We ran PBEsol on In5GaAs6 (#38) and found that its lattice constant a is 16.59 Å, its lattice constant b is 5.595 Å and its lattice constant c is 5.744 Å.
We ran PBEsol on L11 NiCu (#166) and found that its lattice constant a is 2.474 Å and its lattice constant c is 12.20 Å.
We ran PBEsol on Hg3S2Se (#119) and found that its lattice constant a is 4.224 Å, its lattice constant c is 17.87 Å, its density is 7.757 g/cm³, its mean distance to the nearest neighbour is 2.570 Å and its shortest distance between two atoms is 2.555 Å.
When Nb at a substitutional site (NbW) in bcc tungsten (12.5% Nb) is calculated with r2SCAN, the lattice constant a is 3.183 Å, the mean distance from the doped site to its 8 nearest neighbours is 2.757 Å and the change in volume per atom is 1.388 %.
When HgCdSe2 (#156) is calculated with PBE, the lattice constant a is 4.413 Å, the lattice constant c is 7.202 Å, the density is 6.439 g/cm³, the mean distance to the nearest neighbour is 2.698 Å and the shortest distance between two atoms is 2.691 Å.
When a Ni-on-Zn substitution (NiZn) in BaCuZnAs2 (#119) (11.1% Ni) is calculated with PBE, the lattice constant a is 4.167 Å, the lattice constant c is 12.68 Å, the mean distance from the doped site to its 4 nearest neighbours is 2.359 Å and the change in volume per atom is -0.638 %.
We ran PBEsol on cesium selenide (Cs2Se) (#62) and found that its lattice constant a is 8.800 Å, its lattice constant b is 5.447 Å and its lattice constant c is 10.69 Å.
We ran r2SCAN on Ag substituting for Re in Re2C (P63/mmc) (25% Ag) and found that its lattice constant a is 2.865 Å, its lattice constant c is 10.31 Å and its mean distance from the doped site to its 3 nearest neighbours is 2.409 Å.
We ran r2SCAN on a Zn-on-Au substitution (ZnAu) in SrAuSi3 (#107) (1 in 5) and found that its lattice constant a is 4.433 Å, its lattice constant c is 9.863 Å, its mean distance from the doped site to its 5 nearest neighbours is 2.525 Å and its change in volume per atom is -0.257 %.
When a Cl-on-Te substitution (ClTe) in Ga4TeSe3 (#156) (1 in 4) is calculated with PBE+D3(BJ), the lattice constant a is 3.834 Å, the lattice constant c is 16.07 Å, the mean distance from the doped site to its 3 nearest neighbours is 2.566 Å and the change in volume per atom is -1.174 %.
When Hf3ZrC4 (Pmmm) is calculated with r2SCAN, the lattice constant a is 3.294 Å, the lattice constant b is 4.659 Å and the lattice constant c is 6.588 Å.
When Pb5S2Se3 (#12) is calculated with r2SCAN, the lattice constant a is 14.29 Å, the lattice constant b is 4.313 Å and the lattice constant c is 10.56 Å.
We ran PBE+D3(BJ) on Br substituting for Se (next to 3 W) in TaWS2Se2 (P3m1) (1 in 8) and found that its lattice constant a is 3.285 Å, its lattice constant c is 12.23 Å, its mean distance from the doped site to its 3 nearest neighbours is 2.601 Å and its change in volume per atom is -1.309 %.
When a N-on-O substitution (NO) (next to 2 Nb) in Pb2FeNbO6 (#25) (8.33% N) is calculated with PBEsol (remark: not the ground state), the lattice constant a is 3.975 Å and the lattice constant b is 7.835 Å.
When an I-on-S substitution (IS) (site 3 of 4) in a sheet of Mo3S4Se2 (1 in 12) is calculated with PBE, the lattice constant a is 3.246 Å, the lattice constant b is 16.89 Å, the height between the outermost atoms is 3.714 Å, the mean distance from the doped site to its 3 nearest neighbours is 2.876 Å and the change in area per atom is 1.261 %.
We ran LDA on SiGe (#166) and found that its lattice constant a is 3.900 Å and its lattice constant c is 19.07 Å.
When a Nb-on-Zr substitution (NbZr) (4-fold site) in Zr3Ge3N8 (#166) (8.33% Nb) is calculated with PBEsol, the lattice constant a is 6.073 Å, the lattice constant c is 15.48 Å, the mean distance from the doped site to its 4 nearest neighbours is 1.963 Å and the change in volume per atom is -0.287 %.
We ran LDA on Ti2InN MAX phase and found that its lattice constant a is 3.028 Å and its lattice constant c is 13.74 Å. Experiment gives it a = 3.074, c = 13.975 Å (powder XRD).
When Cs2PtC2 (#164) is calculated with r2SCAN, the lattice constant a is 5.704 Å and the lattice constant c is 5.213 Å. Experiment gives it a = 5.63, c = 5.229 Å (diffraction).
We ran r2SCAN+D3(BJ) on WMoS2Se2 (R3m) and found that its lattice constant a is 3.236 Å and its lattice constant c is 38.05 Å.
When Te substituting for Se in wurtzite CdSe (P63mc) (1 in 18) is calculated with PBE, the lattice constant a is 4.399 Å, the lattice constant c is 7.183 Å, the mean distance from the doped site to its 4 nearest neighbours is 2.822 Å and the change in volume per atom is 1.128 %.
When Hg substituting for In (site 3 of 4) in In4GaAs2Sb3 (Cm) (1 in 12) is calculated with PBE, the lattice constant a is 7.789 Å, the lattice constant b is 4.500 Å, the lattice constant c is 18.69 Å, the mean distance from the doped site to its 4 nearest neighbours is 2.748 Å and the change in volume per atom is -0.495 %.
When CoNi3Si2 (#11) is calculated with PBEsol, the lattice constant a is 4.948 Å, the lattice constant b is 3.651 Å, the lattice constant c is 7.003 Å, the density is 7.644 g/cm³, the mean distance to the nearest neighbour is 2.290 Å and the β of the conventional cell is 90.23 °.
When a Mg-on-In substitution (MgIn) in PtIn2 (#225) (12.5% Mg) is calculated with PBEsol, the lattice constant a is 6.344 Å, the mean distance from the doped site to its 4 nearest neighbours is 2.749 Å and the change in volume per atom is -0.747 %.
We ran PBEsol on a (001) film of tantalum (Ta) (about 13 Å thick) and found that its lattice constant a is 3.282 Å, its mean distance to the nearest neighbour is 2.781 Å and its height between the outermost atoms is 11.15 Å.
When cubic aluminum nitride (#216) is calculated with PBE, the lattice constant a is 4.403 Å, the density is 3.189 g/cm³, the mean distance to the nearest neighbour is 1.907 Å and the shortest distance between two atoms is 1.907 Å. In the lab, AlN (F-43m) shows a = 4.38 Å (zincblende). In the lab, AlN (phase not stated) shows a density of 3.26 g/cm³ (298 K, hexagonal).
We ran PBE on an I-on-Te substitution (ITe) (next to 6 Ge) in Ge2SbAuTe5 (#156) (1 in 20) and found that its lattice constant a is 4.255 Å, its lattice constant c is 16.46 Å, its mean distance from the doped site to its 6 nearest neighbours is 3.162 Å and its change in volume per atom is 1.943 %.
We ran PBE on AlSi5Ge6 (P3m1) (close pair) and found that its lattice constant a is 8.008 Å, its lattice constant c is 9.754 Å and its shortest distance between the two Al atoms is 2.595 Å.
When NiSnSb2 (#160) is calculated with LDA, the lattice constant a is 4.173 Å and the lattice constant c is 21.44 Å.
We ran PBEsol on a Mn-on-vanadium substitution (Mn_V) in Be2TaVB2 (#187) (1 in 4) and found that its lattice constant a is 3.204 Å, its lattice constant c is 6.103 Å, its mean distance from the doped site to its 12 nearest neighbours is 2.332 Å and its change in volume per atom is -0.750 %.
When an O-on-N substitution (O_N) (site 6 of 6) in Ta2Nb3VN6 (#156) (5.56% O) is calculated with r2SCAN, the lattice constant a is 2.922 Å, the lattice constant c is 17.07 Å, the mean distance from the doped site to its 6 nearest neighbours is 2.206 Å and the change in volume per atom is 0.143 %.
When Ge2Sb4Se3Te5 (#8) is calculated with rev-vdW-DF2, the lattice constant a is 27.07 Å, the lattice constant b is 4.193 Å, the lattice constant c is 7.229 Å, the density is 6.123 g/cm³, the mean distance to the nearest neighbour is 2.888 Å and the β of the conventional cell is 94.72 °.